First-principles data

DFT-PBEsol run on Mg₆AuZn in #139, (100)-oriented surface, slab thickness = 6.8 Å finished: calculated band gap = 0.00 eV
DFT-HSE06 run on perovskite LaNiO₃ in #167, (112̄0)-oriented surface, slab thickness = 5.4 Å finished: calculated band gap = 1.12 eV; vs experimental value: bulk LaNiO3 (R-3c): band gap 0 eV (a metal, no gap)
DFT-HSE06 run on Fe₁₂CoNi₃ in #221 finished: calculated band gap = 0.00 eV
DFT-HSE06 run on LuCuSi in P63/mmc, (11-20) surface, 8.1 Å film finished: calculated band gap = 0.00 eV
HSE06@PBE run on corundum-type gallium oxide, (0001)-oriented surface, slab thickness = 4.5 Å finished: calculated band gap = 4.01 eV; vs experimental value: bulk Ga2O3 (α, corundum, R-3c): band gap 5.1 eV
PBEsol+DMFT run on CrMo₃C₂N₂ in #156 finished: calculated band gap = 0.00 eV
WC run on NaLiCaBr₄ in #8 finished: calculated band gap = 4.37 eV
DFT-HSE06 run on Sn₃Cl₈ in #14 finished: calculated band gap = 2.77 eV
DFT-HSE06 run on delafossite silver indium oxide in #166 finished: calculated band gap = 1.63 eV; vs experimental value: band gap 2.05 eV (3-layer polytype, powder, diffuse reflectance)
DFT-PBEsol run on CoCu5Al in R3m finished: calculated band gap = 0.00 eV
DFT-HSE06 run on InB₃N₄ in #156, (112̄0)-oriented surface, slab thickness = 6.9 Å finished: calculated band gap = 1.16 eV
vdW-DF-cx run on Sr₂Pd₂Bi₃, (100)-oriented slab, film thickness ~11 Å, plane indexed on the ordered lattice, Sb replacing the outermost Bi atoms finished: calculated band gap = 0.00 eV
DFT-PBEsol run on ZrGa₂Al₃, (001)-oriented slab, film thickness ~12 Å, plane indexed on the ordered lattice, Ge replacing the outermost Al atoms finished: calculated band gap = 0.00 eV
DFT-HSE06 run on Ti₄FeRh in #123, (101)-oriented surface, slab thickness = 11.4 Å finished: calculated band gap = 0.00 eV
HISS run on Hf₅S₈Se₂ in #12 finished: calculated band gap = 2.05 eV; vs experimental value: HfS1.6Se0.4 (alloy, P-3m1): band gap 1.73 eV (300 K, optical absorption edge)
DFT-HSE06 run on SrCa₃Zr₄O₁₂ in #6 finished: calculated band gap = 5.59 eV
r2SCAN+SOC run on Ti4Ru3 in R-3 finished: calculated band gap = 0.00 eV
DFT-HSE06 run on orthorhombic UB₂C, (001)-oriented surface, slab thickness = 4.1 Å finished: calculated band gap = 0.00 eV; vs experimental value: bulk UB2C (β, rhombohedral, R-3m): band gap 0 eV (a metal, no gap)
HSE03 run on GaTaO4 in C2/m, (100) surface, 18.0 Å film finished: calculated band gap = 2.99 eV; vs experimental value: bulk GaTaO4 (P2/c): band gap 4.61 eV (powder, diffuse reflectance)
DFT-HSE06 run on NbCoGe in Pnma, (001) surface, 3.5 Å film finished: calculated band gap = 0.00 eV
DFT-HSE06 run on triuranium octoxide (U₃O₈) in #65, (100)-oriented surface, slab thickness = 3.5 Å (remark: doubtful) finished: calculated band gap = 1.40 eV; vs experimental value: U3O8 (Amm2): band gap 1.89 eV (film, UV-vis spectroscopy)
DFT-r2SCAN run on AlGa₃P₂Sb₂ in #6 finished: calculated band gap = 0.22 eV
DFT-PBEsol run on CdZn₂STe₂ in #44 finished: calculated band gap = 0.67 eV
r2SCAN+rVV10 run on La₂GeS₅ in #55 finished: calculated band gap = 0.00 eV